Calculated properties

Rh2In [Pnma] by r2SCAN meta-GGA -> volume per atom 15.6 Å^3/atom
RbAg2SbS4 [P3_221] by r2SCAN+rVV10 -> volume per atom 26.2 Å^3/atom [experiment: volume = 26.49 Å³/atom (diffraction)]
NaSi [C2/c] by r2SCAN+rVV10 -> volume per atom 23.2 Å^3/atom [experiment: volume = 24.23 Å³/atom (293 K, diffraction)]
Mn5PdS8 [F-43m] by r2SCAN meta-GGA -> volume per atom 18.2 Å^3/atom
NaLi2In6 [Immm] by r2SCAN meta-GGA -> volume per atom 24.0 Å^3/atom
SiSe2 [P4_2/nmc] by HSE06+D3 -> volume per atom 23.3 Å^3/atom [experiment: SiSe2 (Ibam): volume = 28.28 Å³/atom (diffraction)]
K2MgBr4 [I4/mmm] by r2SCAN+rVV10 -> volume per atom 31.8 Å^3/atom
TiTaSb [I4/mmm] by DFT-LDA -> volume per atom 18.5 Å^3/atom
ordered CuGa0.5Al0.5Se2 [I-4] by r2SCAN meta-GGA -> volume per atom 21.7 Å^3/atom
Hf4AuC2N [R-3m] by GGA-PBEsol -> volume per atom 13.9 Å^3/atom
LiNi4Ge2 [P4_2/mnm] by r2SCAN meta-GGA -> volume per atom 12.9 Å^3/atom
Zr2C [P-3m1], no spin by r2SCAN meta-GGA -> volume per atom 17.5 Å^3/atom
Rh31Sb [Pm-3m] by r2SCAN meta-GGA -> volume per atom 13.9 Å^3/atom
Ho3GeSi4 [P-62c] by r2SCAN meta-GGA -> volume per atom 19.8 Å^3/atom
La6As5Te [C2/m] by r2SCAN+rVV10 -> volume per atom 30.1 Å^3/atom
Pb3GeO5 [P2_1] by r2SCAN+rVV10 -> volume per atom 16.6 Å^3/atom [experiment: volume = 16.69 Å³/atom (diffraction)]